First-principles data

crystal; space group; case; theory; remark; result; observed
GaInPtYb; Cmc21; (010) surface; r²SCAN; -; r2SCAN molecular adsorption energy of H2 -0.13 eV; -
FeOsIrGe; F-43m; (211) surface; r²SCAN; -; surface energy 1.9 J/m2; -
HfOSe; P213; -; r²SCAN; -; compression modulus 141 GPa; -
GaIn2Os; P42/mnm; (101) surface; r²SCAN+rVV10; may be polar; surface energy 1.5 J/m2; -
Mo4W5Ta3; C2/m; (221) surface; GGA-PBEsol; -; surface energy 3.3 J/m2; -
CoTcB; Pnma; -; r²SCAN; -; heat of formation -0.3 eV/atom; -
Zn3Ge7P6; I-43m; -; r²SCAN; -; compression modulus 80 GPa; -
beta-TeO2; Pbca; -; r²SCAN+rVV10; -; computed E_gap 2.6 eV; optical gap = 3.7 eV (optical absorption)
PtNi; Pm; -; r²SCAN; -; "rigidity modulus 85 GPa; Young's modulus 226 GPa"; -
AuMn2V; P4/mmm; -; r²SCAN; -; heat of formation -0.3 eV/atom; -
Pa3C2As; P63/mmc; -; r²SCAN; -; "rigidity modulus 68 GPa; Young's modulus 179 GPa"; -
Fe2O3; Imma; -; r²SCAN+U; -; net magnetic moment μ 0.5 μ_B/atom; Fe2O3 (γ): saturation moment per atom = 0.46 μB
Sc2TiTa2Si4; Pnma; -; r²SCAN; -; heat of formation -0.8 eV/atom; -
CdNa2Te2; Ibam; neutral Cd vacancy defect, Cd-rich; r²SCAN+rVV10; -; E_form 2.0 eV; -
V5O9; C2/c; -; r²SCAN; -; "maximum atomic magnetic moment μ_max 1.16 μ_B; magnetization 0.54 T; abs((N_↑ − N_↓)/(N_↑ + N_↓)) at EF 100 %; energetic preference for ferromagnetism over the lowest-lying alternative ordering 20 meV per magnetic atom"; -
GaAl3Ge4As4O24; P-3; -; r²SCAN+rVV10; -; computed E_gap 3.4 eV; -
Ra2MgMoO6; Fm-3m; -; r²SCAN; -; net magnetic moment μ 0.0 μ_B/atom; -
LiGeSeS; P-1; against: water; G0W0 from r²SCAN; -; computed fundamental band gap from G₀W₀ 2.91 eV; -
scheelite strontium tungstate; -; -; HSE06; -; computed E_gap 6.1 eV; -
Th2Rh12As7; P-3; -; r²SCAN; -; net magnetic moment μ 0.0 μ_B/atom; -
AlNiPt2; P4/mmm; -; r²SCAN; -; "mass density 14.61 g/cm^3; energy relative to the most stable decomposition products -30 meV atom⁻¹; E_coh 5.60 eV/atom; density of states at the Fermi level 0.42 per eV per atom"; -
Ti12Zr4Pb16O47Se; I4mm; -; r²SCANh; -; "bandgap calculated with spin–orbit coupling (SOC) 2.71 eV; mass density 7.56 g/cm^3; energy relative to the most stable decomposition products 55 meV atom⁻¹"; -
InBeMgCuTe4; I-4; -; r²SCAN+rVV10; -; "rigidity modulus 22 GPa; Young's modulus 57 GPa"; -
TaSe2 (tantalum diselenide); C2/m; -; r²SCAN+rVV10; -; heat of formation -0.9 eV/atom; -
Au2Cd2O7; Imma; -; r²SCAN; -; heat of formation -0.5 eV/atom; -
In2SeS2; Cc; -; r²SCAN+rVV10; -; V/N 27 Å3/atom; -
WTaB2; P21/m; (210) surface; r²SCAN; -; r2SCAN molecular adsorption energy of NH3 -1.48 eV; -
Ta3Co3GaSiAs; C2221; -; r²SCAN; -; compression modulus 207 GPa; -
LiSbO3 (lithium antimonate); Pnna; (101) surface; r²SCAN; -; surface energy 1.4 J/m2; -
CaZn3Al2; P6/mmm; -; r²SCAN; -; V/N 18 Å3/atom; -
ordered ZrFeGe0.5Si0.5; P-6; -; r²SCAN; -; heat of formation -0.6 eV/atom; -
Mg11Al2O2(NH)2(CN2)9Cl2; P-3m1; -; r²SCAN+rVV10; -; "mass density 2.54 g/cm^3; energy relative to the most stable decomposition products 71 meV atom⁻¹; E_coh 5.32 eV/atom"; -